Simulation summary

r²SCAN gives Ag1 O8 V3 in P21/m, monoclinic a formation energy of -2.23 eV/atom.

r²SCAN gives InAsF6 in R-3 an electronic permittivity by r2SCAN of 2.68.

PBEsol gives C15 CaPd2 in Fd-3m a phonon-limited resistivity at 300 K of 17.8 μΩ cm.

r²SCAN predicts that Na1 O3 (1 1 0) in Imm2, orthorhombic has a surface energy of 0.20 J/m2.

r2SCAN with independent particles and G0W0's gap predicts that Ba2 H6 Mg1 in P-3m1, trigonal (gap: G0W0, wavelength: 589, thickness: 500) has a spread of the onset of absorption between polarisations of 0.34 eV, an absorption coefficient at 589 nm of 0.00 per μm, a limiting solar efficiency of a film 500 nm thick of 0.0 %, an electronic permittivity by independent particles of 3.80 and a Abbe number of 26.4.

r²SCAN predicts that Hf1 Ir1 V1 in Imma, orthorhombic has a volume of 16.1 Å³/atom.

r2SCAN+U gives triclinic NiV2O6 a free path beyond which half of the heat is carried at 300 K by the Boltzmann equation in r2SCAN+U of 32.3 nm, a share of the heat-carrying phonons' scattering that is by four-phonon collisions at 300 K by the Boltzmann equation in r2SCAN+U of 5.7 % and a rise in the lattice thermal conductivity in r2SCAN+U at 300 K with one isotope of each element of 0.33 %.

r²SCAN predicts that Ga2 Si1 Te1 (1 1 0) in I-42d, tetragonal has an ionization energy of 4.97 eV.

r²SCAN gives Cu1 Li1 in Fd-3m, cubic a formation energy of 0.01 eV/atom.

an optimally tuned hybrid (PBE-based) gives Se4 Sn1 Zr1 in Imm2, orthorhombic a tuned share of exact exchange at short range of 24.8 % and a spread of the Wannier function that it's tuned on of 5.82 Å².

optB86b-vdW predicts that CrB-type ZrPd has a calculated band gap of 0.00 eV.

PBE0 predicts that Li2PbF6 in P-31m has a calculated least direct gap of 6.42 eV, a density of 5.40 g/cm³ and an energy above competing phases of -39 meV/atom.

r²SCAN gives Bi2 C4 O6 in C2/m, monoclinic a calculated band gap of 2.56 eV.

r2SCAN+rVV10 gives Bi1 Cl6 Cs2 Na1 (1 1 1) in Fm-3m, cubic a surface energy of 0.29 J/m2.

HSE06 predicts that Sc2 Si1 Te1 in R-3m, rhombohedral (remark: without scattering by electrons; metallic, and in good metals electrons carry most of the heat; the lattice part leaves out scattering by electrons, so may be too high) has an electronic thermal conductivity by Wiedemann Franz at 300 K (r2SCAN) of 34.00 W/(m K), a lattice thermal conductivity along a at 300 K by the Boltzmann equation in HSE06 of 8.41 W/(m K), a lattice thermal conductivity along b at 300 K by the Boltzmann equation in HSE06 of 8.41 W/(m K), a lattice thermal conductivity along c at 300 K by the Boltzmann equation in HSE06 of 8.31 W/(m K), a mean lattice thermal conductivity with one isotope of each element at 300 K by the Boltzmann equation in HSE06 of 8.74 W/(m K) and a lattice thermal conductivity in its best direction at 300 K by the Boltzmann equation in HSE06 of 8.41 W/(m K).

r²SCAN predicts that As1 Nb1 in I41md, tetragonal has a formation energy of -0.79 eV/atom.

r²SCAN gives the (103) surface of LaPdZnSi2 in I-4m2 a surface energy of 1.20 J/m2.

at 0 K, r2SCAN gives cadmium thiogallate (CdGa2S4) a largest clamped Pockels coefficient r of 3.51 pm/V, a largest clamped n³r over the permittivity along the field of 5.00 pm/V and a clamped n³r in the best direction of 43.5 pm/V.

the Boltzmann equation for a metal (on r2SCAN's electron-phonon coupling, with PBEsol's spin-orbit correction) gives C1 Ta1 V2 in C2/m, monoclinic (spin-orbit: if heavy) a phonon-limited resistivity at 300 K in r2SCAN, with any correction for spin-orbit coupling of 16.01 μΩ cm, a phonon-limited resistivity at 300 K along the best direction in r2SCAN, with any correction for spin-orbit coupling of 7.96 μΩ cm, a ratio of the highest to the lowest resistivity by direction in r2SCAN, with any correction for spin-orbit coupling of 7.90, a mean free path of electrons at 300 K in r2SCAN, with any correction for spin-orbit coupling of 8.2 nm, a Drude lifetime of the electrons at 300 K of 17.0 fs and a resistivity at 300 K of a square wire 8 nm wide in r2SCAN, with any correction for spin-orbit coupling of 12.9 μΩ cm.

PBEsol predicts that Ba1 O3 Zn2 (0 1 1) in Immm, orthorhombic has an ionization energy of 3.33 eV.

r2SCANh gives Cs2HgSiTe4 in I-42m a net magnetic moment of 0.00 μB/atom.

rev-vdW-DF2 gives Ge1 Pd1 Te4 in P-3m1, trigonal a formation energy of -0.16 eV/atom.

r²SCAN gives B1 Ca1 O4 Y1 in Pnma, orthorhombic a formation energy of -3.38 eV/atom.

r2SCAN+rVV10 predicts that tetradymite-type Bi2TeSe2 has a volume of 31.1 Å³/atom. When it is measured, the volume is 29.43 Å³/atom (diffraction).